{"compound": "Lu8Te", "space_group": "P-62m, no. 189", "system": "uniaxial strain ∥ [11-20]: -3%", "lab value": "unstrained Lu8Te (P-62m): volume = 28.74 Å³/atom (diffraction)", "method": "GGA-PBE", "cell volume per atom [Å^3/atom]": 28.3}
{"compound": "C4W3Zr", "space_group": "R-3m, no. 166", "method": "GGA-PBEsol", "remark": "without LO-TO splitting", "highest phonon wavenumber at q = 0 (without LO–TO splitting) [cm⁻¹]": 680}
{"compound": "S6SnTiV", "system": "2D sheet, +2% in-plane biaxial strain", "method": "GGA-PBEsol", "net spin moment [μB per atom]": 0.10}
{"compound": "Fe4PtNi3", "space_group": "C2/m", "system": "+1% biaxial strain in the (001) plane", "method": "GGA-PBE", "cell volume per atom [Å^3/atom]": 12.1}
{"compound": "ordered Ge0.25Si0.75", "space_group": "P-4m2, no. 115", "system": "-3% equibiaxial strain in (001)", "method": "GGA-PBEsol", "wavenumber of the lowest-lying optical phonon at the Brillouin zone centre (negative if imaginary) [cm⁻¹]": 106.8}
{"compound": "ordered Mg0.25Cd0.75Se0.5Te0.5", "space_group": "P3m1, no. 156", "method": "GGA-PBEsol", "ΔEf [eV/atom]": -0.58}
{"compound": "GeMgSe2", "system": "2D sheet", "method": "LDA", "remark": "doubtful", "IP [eV]": 6.81}
{"compound": "ScAl2N3", "space_group": "P3m1", "method": "AM05", "cell volume per atom [Å^3/atom]": 11.8}
{"compound": "NaLiTaNbO6", "space_group": "R3", "method": "HSE06@PBE", "calculated Eg^dir [eV]": 5.111}
{"compound": "rock-salt calcium oxide", "space_group": "Fm-3m, no. 225", "system": "at 6 gigapascals", "lab value": "CaO (cubic, Fm-3m) at ambient pressure: melting point = 2898 °C", "method": "r²SCAN", "melting point [K]": 3611}
{"compound": "Ba3HgMnO6", "space_group": "R-3c, no. 167", "method": "PBE+U", "net spin moment [μB per atom]": 0.00}
{"compound": "rhombohedral BiAlO3", "space_group": "R3c", "method": "GGA-PBE", "cell volume per atom [Å^3/atom]": 11.4}
{"compound": "2H-SSeW", "method": "PBE+D3(BJ)", "density [g/cm³]": 8.794, "avg. NN distance rNN [Å]": 2.452, "cell length a [Å]": 3.216, "unit-cell parameter c [Å]": 12.44, "⟨d⟩ from the W site to its 6 NNs [Å]": 2.472}
{"compound": "W4S3Se5", "space_group": "P3m1", "system": "P3m1 order with 30% unlike pairs", "method": "PET-OMAD-S+D3(BJ) (machine-learned potential)", "cell volume per atom [Å^3/atom]": 17.9}
{"compound": "Zr2CN", "space_group": "C2/c", "method": "LDA (VWN)", "density of states N(E) averaged over approximately EF ± 0.4 eV [states/eV per atom]": 0.264}
{"compound": "wurtzite lithium fluoride", "lab value": "LiF (Fm-3m): volume = 8.17 Å³/atom (diffraction)", "method": "GGA-PBE", "cell volume per atom [Å^3/atom]": 10.7}
{"compound": "AsCaIMg", "space_group": "Pmm2, no. 25", "method": "GGA-PBE", "remark": "doubtful", "hole effective mass (harmonic mean over directions) [mₑ]": 1.942}
{"compound": "LiNbO3", "space_group": "Amm2", "lab value": "LiNbO3 (R3c): smallest direct gap = 4.3 eV (single crystal, 298 K, direct transition)", "method": "r²SCAN", "calculated Eg^dir [eV]": 3.667}
{"compound": "yttrium tantalate", "space_group": "P-4m2, no. 115", "lab value": "YTaO4 (P2/c): volume = 12.21 Å³/atom (diffraction)", "method": "GGA-PBEsol", "cell volume per atom [Å^3/atom]": 11.3}
{"compound": "Co2YSi2", "space_group": "I4/mmm", "system": "on the lattice of Co2HfSi2", "method": "GGA-PBEsol", "density of states N(E) averaged over approximately EF ± 0.2 eV [states/eV per atom]": 0.465}
{"compound": "GeSi4C5", "space_group": "R3m", "system": "at 10 GPa", "method": "GFN1-xTB (tight binding)", "density of states N(E) averaged over approximately EF ± 0.2 eV [states/eV per atom]": 0.150}
{"compound": "WC-type MoN", "space_group": "P-6m2", "system": "-3% biaxial strain in the (10-10) plane", "method": "GGA-PBE", "remark": "without LO-TO splitting", "highest phonon wavenumber at q = 0 (without LO–TO splitting) [cm⁻¹]": 541}
{"compound": "InLi2Sn", "space_group": "P63/mmc, no. 194", "system": "at 2 gigapascals", "method": "MACE-MPA-0 (machine-learned potential)", "cell volume per atom [Å^3/atom]": 22.3}
{"compound": "AsIMo", "space_group": "R3m, no. 160", "system": "uniaxial strain ∥ [1-100]: -1%", "method": "r²SCAN+rVV10", "density of states N(E) averaged over approximately EF ± 0.2 eV [states/eV per atom]": 0.215, "average Fermi velocity [10⁵ m/s]": 3.473}